Computed values

crystal  symmetry  system  functional  remark  result  measured
Ta2HfC3  I4/mmm  +0.8% uniaxial strain parallel to [100]  WC  -  theoretical band gap 0.0 eV  -
ZrSSe  C2/m  cell parameters taken from SnSSe  HSEsol  -  theoretical band gap 1.2 eV  unstrained ZrSSe (alloy, P-3m1): band gap = 1.32 eV (optical absorption)
NbCrN2  P4/mmm  -  DFT (PBE)  -  DOS near E_F (about ±0.2 eV) 0.447 states/eV per atom; average electron speed at the Fermi level 6.020 10⁵ m/s; spin polarisation near the Fermi level -0.87 %; largest on-site spin moment 2.288 μB  -
Be2KBO3F2  R-3c  -1.2% uniaxial strain parallel to [0001]  DFT (PBEsol)  -  E(ε) − E(0) 0.260 meV/atom; tension-positive uniaxial stress -0.299 GPa  -
ScB3N4  C2/m  -  rev-vdW-DF2  -  calculated density 3.178 g/cc; average nearest-neighbour interatomic distance 1.534 angstrom; cell length a 11.38 angstrom; cell parameter along the b axis 2.578 angstrom; c-axis length 9.882 angstrom; conventional unit cell angle β 105.9 deg  -
MoSnS3Se  P3m1  pressure: 6 GPa  PBE+D3(BJ)  doubtful: the gap is so narrow that the bands may be crossed or inverted  theoretical band gap 0.0 eV  -
tetragonal LaOBiS2  -  -  r2SCAN+rVV10  -  theoretical E_g^dir 1.093 eV  band gap = 1.0 eV (tetragonal layered, CeOBiS2 type, powder, diffuse reflectance)
ZnCdSSe  P3m1  -  PET-OMAD-S+D3(BJ) (machine-learned potential)  -  cell volume per atom 23 Å3/atom  -
FeLaS3  R3m  pressure: 1.5 GPa  DFT (PBE)  -  volumetric strain -4.518 %  -
Cu7Co2Fe3  P-4m2  pressure: 4 GPa  RPBE  -  DOS near E_F (about ±0.4 eV) 0.871 states/eV per atom; spin polarisation near the Fermi level -63.00 %; largest on-site spin moment 2.635 μB  -
NbTaO5  Pm  biaxially strained by +1% in the (001) plane  DFT (r2SCAN)  doubtful  conduction-band effective mass 0.47 m₀  -
CaOsS3  Pm-3m  -  BLYP  -  DOS near E_F (about ±0.2 eV) 0.880 states/eV per atom; spin polarisation near the Fermi level 9.76 %; largest on-site spin moment 1.153 μB; relative energy E_rel (reference: I4/mcm structure) 305.2 meV/atom  -